Within PET-MAD-S 1.6 (machine-learned potential), K6OBr4 (space group R-3c) is found to have a volume of 32.7 Å³ per atom.
Within PBEsol, MgZnO2 (space group Cm) is found to have a volume of 11.9 Å³ per atom.
Within rigid-ion Morse (force field), ZrGe3O8 (space group P2/m) is found to have a volume of 10.2 Å³ per atom.
Within SevenNet-0 (machine-learned potential), HfWN2 (space group P4/mmm) is found to have a volume of 11.1 Å³ per atom.
GaTaSe4 (space group P2/m) was studied in PBE+D3(BJ), where its volume equals 22.4 Å³ per atom.
Within PBEsol, ScIn3N4 (space group Cm) is found to have a volume of 15.2 Å³ per atom.
La2NiAlO6 (space group P4/mmm) was studied in PBEsol, where its volume equals 10.8 Å³ per atom.
ZrC (space group P63/mmc) (at a pressure of 15 GPa) was studied in r2SCAN+rVV10+SOC, where its volume equals 12.2 Å³ per atom. Experiment gives ZrC (Fm-3m) at ambient pressure a volume of 12.98 Å³/atom (298 K, diffraction).
MnZrO3 (space group R3c) was studied in PBE+U, where its volume equals 12.5 Å³ per atom.
IrNiCu4Ga4 (space group P4mm) was studied in PBEsol, where its volume equals 12.8 Å³ per atom.
Within PET-OMAD-S (machine-learned potential), Si3GeSn2 (space group Imm2) is found to have a volume of 24.9 Å³ per atom.
Within LDA, Ge3Sn (space group P-6m2) is found to have a volume of 20.0 Å³ per atom.
MoWO5 (space group I4mm) was studied in optB88-vdW, where its volume equals 17.9 Å³ per atom.
K4HgAs2 (space group R-3m) was studied in PBE+D3, where its volume equals 38.5 Å³ per atom. Experiment gives it a volume of 37.93 Å³/atom (diffraction).
Within MACE-MPA-0 (machine-learned potential), Li4Mg2PbSn (space group R-3m) (-1.5% uniaxial strain along [0001]) is found to have a volume of 18.9 Å³ per atom.
zinc-blende InSb (space group F-43m) was studied in PET-OMat-S (machine-learned potential), where its volume equals 36.5 Å³ per atom. Experiment gives InSb (F-43m) a volume of 33.98 Å³/atom (diffraction).
Co3Al (space group P-3m1) (-3% uniaxial deformation along [11-20]) was studied in EAM (force field), where its volume equals 11.4 Å³ per atom.
Within PBE+U, ErAl2 (space group Fd-3m) (remark: doubtful) is found to have a volume of 20.0 Å³ per atom.
Within PBEsol, ZrTiO4 (space group P2/c) is found to have a volume of 12.8 Å³ per atom.
Au4InSn (space group R3) was studied in r2SCAN, where its volume equals 20.1 Å³ per atom.
Within vdW-DF-C09, Sc2GaN3 (space group P-3m1) is found to have a volume of 10.7 Å³ per atom.
Within MACE-MPA-0 (machine-learned potential), rutile RuO2 is found to have a volume of 11.0 Å³ per atom. Measurements on RuO2 (P42/mnm) find a volume of 10.46 Å³/atom (diffraction).
Within CHGNet 0.3.0 (machine-learned potential), α-GeTe is found to have a volume of 27.1 Å³ per atom. In experiments on GeTe (Fm-3m), the volume is 27.16 Å³/atom (diffraction).
Within PET-MAD-S 1.6+D3(BJ) (machine-learned potential), willemite-II Si3N4 (space group I-43d) (+2.4% uniaxial strain along [001]) is found to have a volume of 9.5 Å³ per atom. Experimentally, unstrained Si3N4 (P63/m) has a volume of 10.39 Å³/atom (150 K, diffraction).
TiNbMoN3 (space group P3m1) was studied in PBEsol, where its volume equals 9.9 Å³ per atom.
Sn2SiGe3 (space group Imm2) was studied in GFN1-xTB (tight binding), where its volume equals 26.3 Å³ per atom.
wakefieldite (YVO4) was studied in MACE-MPA-0 (machine-learned potential), where its volume equals 13.9 Å³ per atom. Experiment gives it a volume of 13.28 Å³/atom (diffraction).
Within rev-vdW-DF2, CdGe2SiTe5 (space group P3m1) (biaxially strained by -0.8% in the (0001) plane) is found to have a volume of 27.0 Å³ per atom.
GaAlSb2 (space group P-4m2) was studied in PET-OMAD-S (machine-learned potential), where its volume equals 28.8 Å³ per atom.
ZrTi3NbN5 (space group I4mm) (biaxially strained by +1.5% in the (001) plane) was studied in PBE, where its volume equals 10.7 Å³ per atom.
SiC2 (space group P-3m1) was studied in PBEsol, where its volume equals 9.1 Å³ per atom.
Within GFN1-xTB (tight binding), WMoS4 (space group P-6m2) (remark: doubtful: it relaxed to a cell whose proportions differ from the given one's by over 8%) is found to have a volume of 17.3 Å³ per atom.